- Sc5SiSe4(100) surface (space group I4/m, tetragonal), film thickness 12.8 Å: r2SCAN meta-GGA DOS near EF (about ±0.2 eV) 0.556 states/eV per atom
- HfCo2NiSi5 (space group P3m1, trigonal), Sn atom occupying a Si lattice site (Sn_Si) (site 5 of 5), site fraction 1/20: SevenNet-0 (machine-learned potential) ΔE_sub 0.87 eV
- La2Zr2O7 (space group Fd-3m), Fe substituting for Zr, 1 in 8: DFT (PBEsol) calculated E_gap (HOMO-LUMO) 0.249 eV
- GeSe (space group R-3m), sheet, 4 layers: TPSS electron effective mass m* 0.26 m_0
- PtAg2Cu3(11-20) surface (space group R3m, rhombohedral), film thickness 5.4 Å: DFT (PBEsol) work function 4.59 eV
- Nb4B2SnS (space group P-6m2, hexagonal): HSE06 hybrid DFT (remark: doubtful: it includes the strain energy of another functional's geometry) heat of formation -0.81 eV atom⁻¹
- K2CdSnS4(100) surface (space group C2, monoclinic), film thickness 10.6 Å: HISS electron affinity χ 3.35 eV
- CaYIr (space group F-43m), (110) surface, 11.9 Å film: TASK work function 2.44 eV
- CdZnS2(110) surface (space group Pmc2_1, orthorhombic), film thickness 10.2 Å: HSE06 hybrid DFT surface energy per unit area 0.38 J/m2
- Sr2InNbO6 (space group P2_1/c, monoclinic): HSE06 hybrid DFT calculated largest gap near EF 5.279 eV, calculated E_gap (HOMO-LUMO) 5.279 eV
- CaIn2(11-20) surface (space group P6_3/mmc, hexagonal), film thickness 7.3 Å: r2SCAN meta-GGA (remark: doubtful: the cells may differ in a second way, such as a distortion that only some of them made, so their differences needn't come from the stated change) surface energy per unit area 0.81 J/m2
- Mg2Pd2In3 (space group C2/m, monoclinic): optB88-vdW DOS near EF (about ±0.2 eV) 0.278 states/eV per atom
- Mg3Pd (space group P63cm): r2SCAN meta-GGA (remark: doubtful: the k-mesh, or the interpolation on it, may be too coarse) cell parameter a 8.008 Å, lattice parameter c 8.291 Å; vs experiment: a = 7.987, c = 8.422 Å (293 K, diffraction)
- D019 Ni3In(0001) surface, film thickness 8.3 Å: DFT (PBEsol) work function 4.83 eV
- NiPtO3 (space group R-3), Cl substituting for O, 1 in 24: DFT (PBEsol) (remark: not the ground state) total spin moment ms of the cell 15 μ_B, largest single-site spin moment (m_max) 1.448 μ_B
- InAu2Sb (space group Pm, monoclinic): r2SCAN meta-GGA DOS near EF (about ±0.4 eV) 0.386 states/eV per atom
- W2RuNi (space group P4/mmm, tetragonal), Ir atom occupying a Ru lattice site (Ir_Ru), site fraction 1/8: TASK DOS near EF (about ±0.4 eV) 0.527 states/eV per atom
- Cd2ZnS2Se (space group R3, rhombohedral), neutral vacancy on the Zn sublattice (V_Zn) (next to 4 S), calculated in a cell of 48 atoms: HSE06 hybrid DFT calculated largest gap near EF 2.092 eV, calculated E_gap (HOMO-LUMO) 0.000 eV
- NbIn (space group I4/mmm, tetragonal), neutral N interstitial (N_i), calculated in a cell of 24 atoms: DFT (PBEsol) DOS near EF (about ±0.4 eV) 0.582 states/eV per atom
- SrAgAuSnSe4 (space group C2, monoclinic): PET-OMat-S (machine-learned potential) V/N 28.9 Å3/atom
- YInSe3(11-20) surface (space group R3c, rhombohedral), film thickness 14.1 Å: r2SCAN meta-GGA E_vac − E_VBM 6.06 eV
- Hf5Se6Te4, Bi substituting for Te (site 3 of 4) in a sheet, 1 in 8: r2SCAN meta-GGA (remark: doubtful) work function 5.28 eV
- Ti2AgAl3 (space group R-3m, rhombohedral), neutral vacancy on the Al sublattice (V_Al), calculated in a cell of 24 atoms: HSE06 hybrid DFT DOS near EF (about ±0.4 eV) 0.381 states/eV per atom, spin polarization around the Fermi energy -27.05 %
- Ra2TeH2(101) surface (space group I4/mmm, tetragonal), film thickness 8.5 Å: TPSS electron affinity χ 0.74 eV